[DFT (r2SCAN)] Sr2CuO2Cl2 (I4/mmm): a = 3.953 Å, length of lattice vector c = 15.83 Å [observed: a = 3.97 Å]
[r²SCAN+D3(BJ)-ATM] Ga2Cu2ScY(11-20) surface (P-3m1), 8.5 Å thick film: workfunction = 4.2 eV
[PBE0] Al2Te3 (I4_1md): calculated bandgap energy = 3.1 eV [observed: Al2Te3 (phase not stated): band gap 2.4 eV]
[SevenNet-l3i5 (machine-learned potential)] AlAu4 (I4/m), neutral aluminum vacancy (V_Al), Au-rich environment, 25 atoms per supercell: defect formation energy = 0.1 eV